## zinc-blende ZnS (F-43m), +1.2% biaxial strain in the (001) plane
PBE results
volume: 20.4 Å^3/atom
measured: unstrained ZnS (F-43m): volume 19.78 Å³/atom (diffraction)

## ZrPdSi₂ (#26)
PET-MAD-S 1.6 (machine-learned potential) results
volume: 16.4 Å^3/atom

## Pb₄Ga (#139)
PET-MAD-S 1.6 (machine-learned potential) results
volume: 29.0 Å^3/atom

## WReS₄ (#187)
rev-vdW-DF2 results
volume: 17.8 Å^3/atom

## hcp Y, uniaxial strain ∥ [112̄0]: +0.75%
LDA results
volume: 30.2 Å^3/atom
measured: unstrained Y (P63/mmc): volume 33.01 Å³/atom (diffraction)

## Cs₂NiO₂ (#139), biaxially strained by -2.4% in the (001) plane
SevenNet-l3i5+D3(BJ) (machine-learned potential) results
volume: 25.5 Å^3/atom

## TiSe (#194), biaxially strained by -1.2% in the (0001) plane
SevenNet-l3i5 (machine-learned potential) results
volume: 17.0 Å^3/atom
measured: unstrained TiSe (P63/mmc): volume 17.06 Å³/atom (diffraction)

## Pt2S2SeTe (Cm)
PET-OMat-S (machine-learned potential) results
remark: doubtful: it relaxed to a cell whose proportions differ from the given one's by over 8%
volume: 22.0 Å^3/atom

## La₃YO₆ (#148), biaxially strained by -3% in the (0001) plane
MACE-MPA-0 (machine-learned potential) results
volume: 17.4 Å^3/atom

## ordered Cd₀.₂₅Zn₀.₇₅S₀.₆₂₅Se₀.₃₇₅ (#156)
PET-OMat-S (machine-learned potential) results
volume: 22.9 Å^3/atom

## ordered Ba₀.₅Sr₀.₅NbO₃ (#123)
r2SCAN results
volume: 13.5 Å^3/atom

## monoclinic GaAlO₃ (#12)
LDA results
volume: 9.6 Å^3/atom